Computed values

[HSE06] CdPb3S2SeTe (I4mm), on the lattice of MgPb3S2SeTe: theoretical smallest direct gap = 1.001 eV
[r2SCAN+SOC] β-cristobalite silicon dioxide (I-42d): theoretical smallest direct gap = 6.428 eV; vs measured: SiO2 (P42/mnm): optical gap 8.75 eV (single crystal, 290 K, optical absorption threshold)
[PBEsol] stannite Cu2ZnSiS4 (I-42m), +1.6% biaxial strain in the (110) plane: theoretical smallest direct gap = 1.130 eV; vs measured: unstrained Cu2ZnSiS4 (wurtz-stannite, Pmn21): smallest direct gap 3.39 eV (single crystal, E perpendicular to c, extrapolated to 0 K, piezoreflectance)
[vdW-DF] GeSnS2Se2 (Cm): theoretical smallest direct gap = 0.625 eV
[LDA] ZnN2O6 (Pa-3), -0.8% uniaxial strain along [110]: theoretical smallest direct gap = 3.350 eV
[DSH] beryllium diphosphide (P2_1/c), +1% biaxial strain in the (010) plane: theoretical smallest direct gap = 1.927 eV
[LDA] K2HgCl4 (C2/m): theoretical smallest direct gap = 2.775 eV
[PBEsol] ordered Ga0.5Al0.5As (P-4m2): theoretical smallest direct gap = 1.068 eV
[sX-LDA] KTlCdSnTe4 (I222): theoretical smallest direct gap = 1.538 eV
[HSE06] ordered PtSe0.125S0.875 (P1), -1.6% uniaxial strain along [010]: theoretical smallest direct gap = 1.217 eV, energy relative to the unstrained cell = 2.483 meV/atom, uniaxial stress, positive in tension = -2.372 GPa
[PBEsol] 2H-ScCuO2, +2.4% shear strain between [1-100] and [11-20]: theoretical smallest direct gap = 2.295 eV; vs measured: unstrained ScCuO2 (3-layer polytype, R-3m): optical gap 3.88 eV (powder, UV-vis absorption spectra)
[PBEsol+D3(BJ)] K2CP2 (I4/mmm): theoretical smallest direct gap = 1.730 eV
[r2SCAN] LaAlTeSe (Pm), -2.25% uniaxial strain along [010]: theoretical smallest direct gap = 0.950 eV
[HSE06] Tl4CdHgSi2Se8 (P-42m): theoretical smallest direct gap = 1.442 eV, hole mass (harmonic mean over directions) = 0.678 m_e, median energy of the optical transitions = 4.895 eV
[HSE06] strontium magnesium telluride Sr2MgTe3 (P-3m1): theoretical smallest direct gap = 2.843 eV, shear modulus (Hill average) = 20.88 GPa, Young's modulus (Hill average) = 53.14 GPa, elastic constant C11 = 62.01 GPa, elastic constant C12 = 26.96 GPa, elastic constant C13 = 26.41 GPa
[LDA] akimotoite (magnesium metasilicate) (R-3), -1.5% biaxial strain in the (11-20) plane: theoretical smallest direct gap = 6.526 eV; vs measured: unstrained MgSiO3 (enstatite, Pbca): band gap 8.8 eV (300 K, normal-incidence specular reflectance)
[HSE06] strontium bismuth titanium oxide SrBi2TiO6 (R3), at 12 GPa: theoretical smallest direct gap = 3.955 eV, hole mass (harmonic mean over directions) = 2.340 m_e
[TM] zinc indium sulfide Zn5In2S8 (I-4m2): theoretical smallest direct gap = 1.687 eV; vs measured: Zn5In2S8 (P3m1): band gap 2.88 eV (powder, diffuse reflectance)
[DD-r2SCANH] C4H10Te (P1): theoretical smallest direct gap = 4.908 eV
[rSCAN] LiH3NBr (P2_1): theoretical smallest direct gap = 4.995 eV
[HSE06+D3(BJ)] zinc tin sulfide ZnSnS3 (R-3): theoretical smallest direct gap = 2.392 eV
[HSE06+D3(BJ)] C17H13F3O5S (P-1), at 2 GPa: theoretical smallest direct gap = 2.302 eV, hole mass (harmonic mean over directions) = 1.581 m_e
[HSE06] rubidium potassium gold antimonide Rb2KAu3Sb2 (R-3m), on the lattice of Rb2KAg3Sb2: theoretical smallest direct gap = 1.881 eV
[r2SCAN] krypton (Fm-3m): theoretical smallest direct gap = 8.064 eV; vs measured: Kr (solid, Fm-3m): band gap 11.61 eV
[GW (G0W0@PBE)] magnesium cadmium zinc sulfide MgCd2Zn3S6 (P3m1), +2% biaxial strain in the (11-20) plane, other dimensions held: theoretical smallest direct gap = 2.309 eV
[HSE06+D3] ScSiSe3 (P-31m): theoretical smallest direct gap = 2.012 eV, shear modulus (Hill average) = 15.03 GPa, Young's modulus (Hill average) = 37.43 GPa, elastic constant C11 = 101.1 GPa, elastic constant C12 = 22.85 GPa, elastic constant C13 = 4.83 GPa
[LDA] yttrium niobium vanadium oxide Y2NbVO8 (I-4m2): theoretical smallest direct gap = 3.362 eV
[HSE06] scandium gallium aluminum nitride Sc2GaAl2N5 (I-4m2): theoretical smallest direct gap = 3.352 eV
[r2SCAN0] Ba4SnGe3O12 (P1), +2% biaxial strain in the (001) plane: theoretical smallest direct gap = 5.834 eV
[DSH] C4H8N2O2Se (P-1), +3% uniaxial strain along [010], other dimensions held: theoretical smallest direct gap = 5.261 eV
[M11] rubidium cadmium tin telluride Rb2CdSnTe4 (I-42m): theoretical smallest direct gap = 5.935 eV
[HSEsol] lanthanum yttrium scandium oxide La2YScO6 (P2_1/c), +1.6% biaxial strain in the (001) plane: theoretical smallest direct gap = 5.938 eV